First-principles data

double perovskite TaAlSr2O6 (Fm-3m), (110) in-plane biaxial strain of +3% | hybrid DFT (HSE06) | calculated band gap: 4.92 eV
Zn3RuCdCa (R3m) | DFT (r2SCAN) | calculated band gap: 0.00 eV
GaSrN (P4/nmm) | HISS | calculated band gap: 0.00 eV
rock-salt InAs (Fm-3m), +1% biaxial strain in the (001) plane | hybrid DFT (HSE06) | calculated band gap: 0.00 eV; vs expt.: unstrained InAs (phase not stated): band gap 0.36 eV (direct, approximate value)
AlRu2Fe (R-3m) | PBEsol+SOC | calculated band gap: 0.00 eV
ZrRuPtZn (Pmmm) | HISS | calculated band gap: 0.00 eV
B3GaN4 (P3m1) | MGGAC | calculated band gap: 3.80 eV
ScAl2CNO (R-3m) | rSCAN | calculated band gap: 0.43 eV
ordered Ga0.75Al0.25N (R3m), -0.8% axial strain in the [11-20] direction | DFT (PBEsol) | calculated band gap: 2.09 eV; vs expt.: Ga0.75Al0.25N (alloy, P63mc): band gap 3.95 eV (film, 106 nm, 300 K, spectroscopic ellipsometry)
Al7NP6 (I-4m2) | DD-r²SCANH | calculated band gap: 2.50 eV
MoHgSr2O6 (I4/m) | r²SCAN+D3(BJ) | calculated band gap: 1.83 eV
Ir3Ca2Si (R-3m) | SG4 | calculated band gap: 0.00 eV
PdNiCaSi2 (I-4m2) | hybrid DFT (HSE06) | calculated band gap: 0.00 eV
K2SeI4 (I4/mmm), +3.38% shear strain between [001] and [110] | r²SCAN+SOC | calculated band gap: 1.61 eV
tetragonal PbBaO3 (I4/mcm) | r²SCAN50 | calculated band gap: 2.86 eV
O3-MoLiO2, external pressure of 2 GPa | revTPSS | calculated band gap: 0.00 eV
rhombohedral graphite (C) (R-3m), +3.38% shear strain between [1-100] and [11-20] | GFN1-xTB (tight binding) | calculated band gap: 0.00 eV; vs expt.: unstrained C (diamond, Fd-3m): band gap 5.45 eV (298 K)
Au3CaB (P-6m2) | WC+SOC | calculated band gap: 0.00 eV
ZnCuBa2 (R3m), external pressure of 1.5 GPa | rev-vdW-DF2 | calculated band gap: 0.00 eV
ZrSeTe (P63mc) | HSE06+D3(BJ) | calculated band gap: 0.00 eV
CuBaGe3 (Fmm2) | MS2 | calculated band gap: 0.00 eV
ZnRh2Ru (P4/mmm) | DFT (r2SCAN) | calculated band gap: 0.00 eV
TiTaMo6 (Amm2) | hybrid DFT (HSE06) | calculated band gap: 0.00 eV
In4AsPBi2 (I-4) | AM05 | calculated band gap: 0.00 eV